{"formula": "AcB3S6", "sg": "R3", "xc": "DFT-r2SCAN", "volume [Å³/atom]": 17.1}
{"formula": "BaNaI3", "sg": "Pnma", "xc": "DFT-r2SCAN", "volume [Å³/atom]": 40.7}
{"formula": "CdHgMg", "sg": "Amm2", "xc": "DFT-r2SCAN", "share of sunlight that a flat surface absorbs [%]": 14, "plasmonic quality −ε1/ε2 at 300 nm": 3.82, "reflectance at 300 nm [%]": 85, "transmittance of daylight through a film 10 nm thick [%]": 17, "contrast of the reflectance between polarisations at 300 nm [points]": 1, "ratio of the second-greatest to the greatest of the three principal plasma energies": 0.91}
{"formula": "MoWSe4", "sg": "P-6m2", "xc": "DFT-HSE06", "calculated band gap [eV]": 1.68, "measured": "Mo0.5W0.5Se2 (monolayer, P63/mmc): optical gap = 1.57 eV (monolayer, 300 K, photoluminescence)"}